Compound & Space group & Case & observed & Theory & Remark & Calculated band gap [eV] \\
\hline
BaGa3 & - & (10-11) film, about 7 Å thick, with Ge for the outermost Ga & - & hybrid DFT (HSE06) & - & 0.00 \\
CdHgSeTe & R3m & (11-20) surface, 8.9 Å film & - & DFT-PBEsol & - & 0.81 \\
Mg6Pd2Zn & P-3m1 & - & - & DFT (r2SCAN) & - & 0.00 \\
SnBiSe & P3m1 & sheet, 1 layer & - & DFT (LDA) & - & 0.00 \\
orthorhombic V$_{5}$Ti & Cmmm & (100) face, 4.3 Å film & - & r²SCAN+D3(BJ)-ATM & - & 0.00 \\
tetragonal Hg$_{2}$PoTe & P4/mmm & - & - & hybrid DFT (HSE06) & - & 0.00 \\
ZrW4Mo5 & P4/mmm & (101) surface, 9.3 Å film & - & HISS & - & 0.00 \\
NdTeCl & - & (001) thin film, about 8 Å thick, with S for the outermost Te & - & hybrid DFT (HSE06) & - & 1.77 \\
wurtzite-derived TiZnN$_{2}$ & - & (010) face, 16.2 Å film & - & DFT (r2SCAN) & - & 2.15 \\
Ni2Cu7 & P-31m & (10-10) surface, 3.7 Å film & - & r²SCAN+SOC & - & 0.00 \\
tetragonal AlPtY$_{2}$ & P4/mmm & (110) face, 7.5 Å film & - & DFT (r2SCAN) & - & 0.00 \\
B-Ta$_{2}$O$_{5}$ & - & - & Ta2O5 (phase not stated): band gap 4.0 eV (n-type) & hybrid DFT (HSE06) & - & 4.64 \\
Ni$_{3}$V & - & (10$\bar{1}$0) thin film, about 8 Å thick, with Co for the outermost Ni & - & DFT-PBEsol & doubtful & 0.00 \\
trigonal Ni$_{2}$IrSb$_{6}$ & P$\bar{3}$1m & - & - & hybrid DFT (HSE06) & - & 0.00 \\
KFe2Se3 & Cmcm & - & - & HSE12 & - & 0.00 \\
trigonal Hf$_{2}$S & P$\bar{3}$m1 & (11$\bar{2}$0) face, 8.5 Å film & - & hybrid DFT (HSE06) & - & 0.00 \\
orthorhombic Sr$_{2}$SbNO$_{3}$ & Cmcm & - & - & DFT-PBEsol & - & 0.68 \\
monoclinic Pd$_{4}$WHf$_{3}$Si$_{4}$ & Pm & - & - & HSE12 & - & 0.00 \\
orthorhombic SrBaSi & Pnma & (100) face, 16.8 Å film & - & hybrid DFT (HSE06) & - & 0.46 \\
Ga & Cmcm & (110) surface, 13.1 Å film & bulk Ga (phase not stated): band gap 0 eV (a metal, no gap) & SOGGA & - & 0.00 \\
rhombohedral CrLiSe$_{2}$ & R$\bar{3}$m & - & - & DFT (r2SCAN) & - & 1.00 \\
V2MoRu3 & P4/mmm & - & - & HISS & - & 0.00 \\
Au2Cu3Al2 & C2/m & (001) surface, 6.3 Å film & - & r²SCAN+SOC & - & 0.00 \\
orthorhombic ZnCdSSe & Pmn2$_{1}$ & - & Cd0.5Zn0.5S0.5Se0.5 (wurtzite, P63mc): band gap 2.43 eV (film, 300 K, optical transmission) & HISS & - & 2.66 \\
monoclinic Ga$_{2}$AlSi$_{3}$P$_{3}$ & Cm & - & - & DFT (r2SCAN) & - & 1.31 \\
tetragonal Ga$_{2}$GeSe & I$\bar{4}$2d & - & - & hybrid DFT (HSE06) & - & 1.10 \\
Hf2Zr2SiC2 & Cmcm & - & - & hybrid DFT (HSE06) & - & 0.00 \\
rhombohedral ZrHf$_{3}$S$_{8}$ & R$\bar{3}$m & - & - & rMGGAC & - & 1.62 \\
tetragonal Mg$_{3}$Sr$_{4}$ & I4/mmm & (110) face, 8.6 Å film & - & hybrid DFT (HSE06) & - & 0.00 \\
trigonal PdCoSb$_{2}$ & P$\bar{3}$m1 & (10$\bar{1}$0) face, 17.1 Å film & - & hybrid DFT (HSE06) & - & 0.00 \\
tetragonal Mg$_{2}$Si & P4/nmm & (100) face, 10.3 Å film & bulk Mg2Si (phase not stated): band gap 0.78 eV (single crystal, from temperature dependence of resistivity, resistivity versus temperature) & sX-LDA & - & 0.00 \\
triclinic SnHfS$_{2}$SeTe & P1 & - & - & OFR2 & - & 0.00 \\